First-principles data

We ran PBEsol on In2PSb (space group R3m) (at 4 GPa) and found that its volume is 28 Å³ per atom.
When CdMg2O4Zn (space group P4/mmm) is calculated with PET-OMat-S (machine-learned potential), the volume is 11 Å³ per atom.
When Ba2O6SnTi (space group P4/mmm) is calculated with MACE-MPA-0 (machine-learned potential), the volume is 14 Å³ per atom.
When Ca2SSe (space group P-6m2) is calculated with PBEsol, the volume is 29 Å³ per atom.
We ran PBE on CaMg2Sb2 (space group P-3m1) and found that its volume is 29 Å³ per atom. As measured, it has a volume of 28.51 Å³/atom (diffraction).
We ran r2SCAN+rVV10 on zinc tin nitride (space group P-6m2) and found that its volume is 15 Å³ per atom.
When CMo2N3Ta2 (space group C2/m) is calculated with MACE-MPA-0 (machine-learned potential) (remark: doubtful: it relaxed to a cell whose proportions differ from the given one's by over 8%), the volume is 11 Å³ per atom.
We ran PET-OMat-S (machine-learned potential) on FeNiRh2 (space group P-6m2) and found that its volume is 13 Å³ per atom.
When NaAuF4 (space group I4/mcm) (+2% biaxial strain in the (110) plane) is calculated with PET-OMat-S (machine-learned potential), the volume is 15 Å³ per atom. Experimentally, unstrained NaAuF4 (I4/mcm) has a volume of 13.90 Å³/atom (diffraction).
We ran PET-OMAD-S (machine-learned potential) on iridium monosilicide (space group F-43m) and found that its volume is 19 Å³ per atom. As measured, IrSi (Pnma) has a volume of 13.99 Å³/atom (diffraction).
When BiLi4O12TaV2 (space group R3) (+1.6% equibiaxial strain in (0001)) is calculated with PBEsol, the volume is 10 Å³ per atom.
We ran PET-MAD-S 1.6+D3(BJ) (machine-learned potential) on In3S2SbSe4 (space group Cm) (under uniaxial strain of +1.5% in the [100] direction) and found that its volume is 26 Å³ per atom.
We ran EAM (force field) on Fe3Ni3Pt2 (space group P4mm) (under uniaxial strain of -4.5% in the [110] direction) and found that its volume is 12 Å³ per atom.
We ran TPSS on Cd2LaN4Ta (space group I-4m2) and found that its volume is 14 Å³ per atom.
When LaNb2O8Y (space group C2) (under uniaxial strain of -1.5% in the [010] direction) is calculated with PBE, the volume is 13 Å³ per atom.
We ran GFN1-xTB (tight binding) on CoIrNi2Si4 (space group Pm) (-2.4% equibiaxial strain in (001)) (remark: doubtful: it relaxed to a cell whose proportions differ from the given one's by over 8%) and found that its volume is 13 Å³ per atom.
When ZrNb3C2N2 (space group P-3m1) (P-3m1 order with 12% unlike pairs) is calculated with r2SCAN, the volume is 11 Å³ per atom.
We ran PBE+D3(BJ) on MoNb2S8W (space group Cm) (-1.2% equibiaxial strain in (100)) and found that its volume is 17 Å³ per atom.
We ran MACE-MPA-0 (machine-learned potential) on W2RuAl5 (space group P4/mmm) and found that its volume is 15 Å³ per atom.
When GeSi5Sn2 (space group Cm) (under uniaxial strain of +1% in the [100] direction) is calculated with PBEsol, the volume is 24 Å³ per atom.
We ran CHGNet 0.3.0 (machine-learned potential) on AlCo8Zr3 (space group R3m) (under uniaxial strain of -3.6% in the [0001] direction) and found that its volume is 13 Å³ per atom.
We ran LDA+SOC on Fe7Mo (space group P-6m2) (at 4 GPa) and found that its volume is 10 Å³ per atom.
We ran r2SCAN on CaC2-type LuC2 (space group I4/mmm) and found that its volume is 13 Å³ per atom.
When manganese(II) pyrophosphate (space group P21/c) is calculated with MACE-MPA-0 (machine-learned potential) (remark: not the ground state), the volume is 12 Å³ per atom. Experiment gives Mn2P2O7 (C2/m) a volume of 11.45 Å³/atom (diffraction).